First-principles data

AgSbSe(1 0 0) (P2₁/c)
functional: r²SCAN+rVV10
E_surf: 0.34 J/m^2

Na₃SiB₃O₈ (P4̄)
functional: r²SCAN
rigidity modulus: 69 GPa
Young's modulus of elasticity: 175 GPa

Si₂O₃NH (I4̄2d)
functional: r²SCAN+rVV10
formation energy from the elements: -2.21 eV atom⁻¹

AsF (P2₁)
functional: r²SCAN+rVV10
atomic volume: 18.3 Å3/atom

Ca₃Co₃Fe₂O₁₂ (Ia3̄d)
functional: r²SCAN+U
density: 4.26 g cm⁻³
E_compound − E_competing phases: 32 meV per atom

BaB₂C₂ (I4/mcm)
functional: r²SCAN+rVV10
magnetic moment: 0.00 Bohr magnetons per atom

LiNbFe₂P₂ (P2₁/m)
functional: r²SCAN
magnetic moment: 0.06 Bohr magnetons per atom

Cu2PtSi (P4/nmm)
functional: r²SCAN
magnetic moment: 0.00 Bohr magnetons per atom

Ba2HF3 (Pn-3m)
functional: HSE06
calculated energy gap: 4.41 eV

CdGeAs₂ (P4̄m2)
functional: r²SCAN+rVV10
formation energy from the elements: -0.06 eV atom⁻¹
experiment: CdGeAs2 (I-42d): formation enthalpy = -64.8 kJ/mol, or -0.168 eV/atom

Bi₂O₃ (P3₂)
functional: r²SCAN
atomic volume: 20.7 Å3/atom
experiment: Bi2O3 (P-421c): volume = 16.88 Å³/atom (diffraction)

LiC₁₀ (Cmmm)
functional: r²SCAN
density: 2.16 g cm⁻³
atomization energy per atom: 7.08 eV atom⁻¹
DOS(E_F): 0.148 per eV per atom